## PtRu2NiSi4 (platinum ruthenium nickel silicide) (space group No. 6)
PBEsol results
average volume per atom: 13 Å^3/atom

## MgTe (space group Fm-3m)
PET-OMAD-S+D3(BJ) (machine-learned potential) results
average volume per atom: 24 Å^3/atom
lab value: MgTe (P63mc): volume = 32.42 Å³/atom (diffraction)

## Au-Cu-Sn compound AuCuSn8 (space group No. 21), under uniaxial strain of +0.5% in the [010] direction
SevenNet-0 (machine-learned potential) results
average volume per atom: 25 Å^3/atom

## La2LuScO6 (space group P-6m2)
SevenNet-l3i5 (machine-learned potential) results
average volume per atom: 16 Å^3/atom

## tantalum monoarsenide (space group No. 186)
PBE results
average volume per atom: 19 Å^3/atom

## Al2PBi (space group No. 160)
PBEsol results
average volume per atom: 26 Å^3/atom

## LiAgCl2 (space group R-3m)
r²SCAN results
average volume per atom: 19 Å^3/atom

## NaNbS2 (space group P63/mmc)
PBE results
average volume per atom: 18 Å^3/atom
lab value: volume = 17.81 Å³/atom (diffraction)